Simulation summary

Within r2SCAN+rVV10, CsSrPSe2S2 (space group Pnma) is found to have a calculated least direct gap of 2.61 eV.

rhombohedral Re<sub>4</sub>Tc (space group R-3m) was studied in LDA, where its depth of absorption at 30.4 nm by TDDFT equals 27.2 nm, its reflectance at 30.4 nm by TDDFT equals 0.20 % and its reflectance at 58.4 nm by TDDFT equals 47.2 %.

Within HSE06, rhombohedral Bi<sub>2</sub>ScAlO<sub>6</sub> (space group R3) is found to have a calculated band gap of 4.28 eV.

Within vdW-DF3-opt2, tetragonal ZrSnTe (space group P4/nmm) is found to have an energy of formation of -0.73 eV per atom.

Within r2SCAN, B2 ScCd (space group Pm-3m) is found to have a volume of 21.8 Å³ per atom.

Within r2SCAN, tetragonal SrCuPH (space group P4/nmm) is found to have a volume of 16.8 Å³ per atom.

Within r2SCAN, for the best-conducting or the mean polarisation, hexagonal MgPdP (space group P-62m) is found to have an energy of the lowest plasmon for the best-conducting or the mean polarisation of 1.84 eV.

orthorhombic RaTa<sub>2</sub>N<sub>4</sub> (space group Amm2) was studied in r2SCAN, where its energy of formation equals -1.21 eV per atom.

orthorhombic SrMgIn (space group Pnma) was studied in r2SCAN, where its share of sunlight that a flat surface absorbs equals 41 %, its plasmonic quality −ε1/ε2 at 250 nm equals 0.73, its reflectance at 250 nm equals 47 %, its transmittance of daylight through a film 10 nm thick equals 30 % and its contrast of the reflectance between polarisations at 250 nm equals 6 points.

delta′-NbN (space group P63/mmc) was studied in r2SCAN, where its width of the hyperbolic range of photon energy equals 0.16 eV, its chroma C* equals 4, its lightness L* equals 73, its redness a* equals 2, its yellowness b* equals -4 and its least plasma energy over polarisations equals 2.91 eV.

Within r2SCAN, orthorhombic Ti<sub>2</sub>NbSb (space group Ama2) is found to have an energy of formation of -0.41 eV per atom.

Within r2SCAN, orthorhombic Cd<sub>2</sub>Nb<sub>2</sub>O<sub>7</sub> (space group Ima2) (remark: without LO-TO splitting) is found to have a top optical phonon of 894 cm⁻¹.

chalcopyrite BeSiAs<sub>2</sub> (space group I-42d) (temperature: 300) was studied in r2SCAN, where its lattice thermal conductivity in its best direction at 300 K by the Boltzmann equation in r2SCAN equals 125.09 W/(m K), its mean lattice thermal conductivity with one isotope of each element at 300 K by the Boltzmann equation in r2SCAN equals 125.24 W/(m K), its share of the heat-carrying phonons' scattering that is by four-phonon collisions at 300 K by the Boltzmann equation in r2SCAN equals 14 %, its free path beyond which half of the heat is carried at 300 K by the Boltzmann equation in r2SCAN equals 379.5 nm, its lattice thermal conductivity along a at 300 K by the Boltzmann equation in r2SCAN equals 123.52 W/(m K) and its lattice thermal conductivity along b at 300 K by the Boltzmann equation in r2SCAN equals 123.52 W/(m K).

monoclinic Na<sub>2</sub>Zn<sub>2</sub>O<sub>3</sub> (space group C2/m) was studied in r2SCAN, where its volume equals 12.9 Å³ per atom. In the lab, Na2Zn2O3 (P21/c) shows a volume of 12.91 Å³/atom (diffraction).

Within r2SCAN, monoclinic Na<sub>2</sub>AgTaO<sub>4</sub> (space group P2/c) is found to have a density of 6.53 g/cm³ and a cohesive energy of 5.15 eV/atom.

Within r2SCAN+rVV10, orthorhombic Tl<sub>2</sub>SnO<sub>3</sub> (space group Pnma) is found to have an energy of formation of -1.35 eV per atom.

Ti<sub>2</sub>CF<sub>2</sub> MXene was studied in r2SCAN+rVV10, where its net moment equals 0.00 μB per atom.

cubic K<sub>2</sub>LiAlH<sub>6</sub> (space group Fm-3m) was studied in r2SCAN+rVV10, where its net moment equals 0.00 μB per atom.

Within r2SCAN+rVV10, cubic Nb<sub>4</sub>Mo<sub>3</sub>Pd (space group Im-3m) is found to have a share of sunlight that a flat surface absorbs of 32 %, a plasmonic quality −ε1/ε2 at 633 nm of 0.35, a reflectance at 633 nm of 67 %, a transmittance of daylight through a film 10 nm thick of 14 %, a contrast of the reflectance between polarisations at 633 nm of 0 points and a mean ε2 of the transitions between bands from 800 to 2500 nm of 57.2.

Zn4AsTe2Br (space group I-4) was studied in r2SCAN+rVV10, where its density equals 5.29 g/cm³, its energy above competing phases equals 21 meV/atom and its cohesive energy equals 2.53 eV/atom.

Within r2SCAN+rVV10, HfNCl (space group R-3m) is found to have a net moment of 0.00 μB per atom.

hexagonal Zr<sub>5</sub>Sn<sub>3</sub> (space group P6<sub>3</sub>/mcm) was studied in r2SCAN, where its root-mean-square Fermi velocity equals 3.41 10⁵ m/s.

Within r2SCAN+rVV10, tetragonal TlCu<sub>2</sub>Se<sub>2</sub> (space group I4/mmm) is found to have a density of 7.86 g/cm³, an energy above competing phases of -48 meV/atom, a cohesive energy of 3.52 eV/atom and a states at Fermi level of 0.43 per eV per atom.

Within PBEsol, fully quasi-harmonic, hexagonal AgZn<sub>3</sub> (space group P6<sub>3</sub>/mmc) is found to have a mean linear thermal expansion at 300 K in the full quasi-harmonic approximation by PBEsol of 26.7 10⁻⁶/K.

hexagonal LaAl<sub>3</sub>C<sub>3</sub> (space group P6<sub>3</sub>/mmc) was studied in r2SCAN, where its net moment equals 0.00 μB per atom.

Within PBEsol, TiCuSiAs (space group P4/nmm) is found to have a resistivity at 300 K of a square wire 8 nm wide of 53.5 μΩ cm.

Within HSE06+D3, orthorhombic Ga(NH<sub>3</sub>)H<sub>3</sub> (space group Pmn2<sub>1</sub>) is found to have a net moment of 0.00 μB per atom.

Within linear response in PBEsol, hexagonal BaAlSi (space group P6<sub>3</sub>/mmc) is found to have an electron-phonon coupling λ of 0.58.

monoclinic CaWO<sub>4</sub> (space group P2/c) was studied in r2SCAN, where its density equals 6.27 g/cm³, its energy above competing phases equals 32 meV/atom and its cohesive energy equals 6.41 eV/atom. In experiments on CaWO4 (scheelite, I41/a), the density is 6.1 g/cm³ (single crystal).

Within r2SCAN+rVV10, orthorhombic TaOF<sub>3</sub> (space group Cmcm) (remark: without LO-TO splitting) is found to have a top optical phonon of 987 cm⁻¹.

Within r2SCAN, V2ZnB2 (space group Cmmm) is found to have a volume of 10.0 Å³ per atom.

Within r2SCAN, tetragonal PbBiO<sub>2</sub>Br (space group P4/mmm) is found to have an energy of formation of -1.32 eV per atom.